Simulation summary

- cubic perovskite CsCdF3 (Pm-3m), +3.6% uniaxial strain along [001]: PBEsol+D3(BJ) volume 17.8 Å³ per atom
- rubidium potassium dysprosium sulfide (RbKDy2S4) (C2/m): SevenNet-0 (machine-learned potential) volume 27.0 Å³ per atom
- NbW2MoSe8 (Pmm2): rev-vdW-DF2 volume 20.9 Å³ per atom
- Hg2Cd2S3Se (Cm): GGA-PBEsol volume 26.0 Å³ per atom
- Mo-Ru-Al compound Mo3Ru3Al5 (Cm), +2.4% biaxial strain in the (001) plane: PET-OMat-S (machine-learned potential) volume 15.2 Å³ per atom
- mercury platinum phosphide (HgPtP) (P4/nmm), at 1.5 GPa: MACE-MPA-0 (machine-learned potential) volume 18.4 Å³ per atom
- tetragonal CoLa2O4 (I4/mmm), -1% uniaxial strain along [100]: GGA-PBE volume 13.4 Å³ per atom [observed: unstrained CoLa2O4 (Cmce): volume = 13.50 Å³/atom (diffraction)]
- strontium zirconium oxide (SrZrO3) (Pnma): GGA-PBE volume 14.2 Å³ per atom [observed: volume = 13.79 Å³/atom (diffraction)]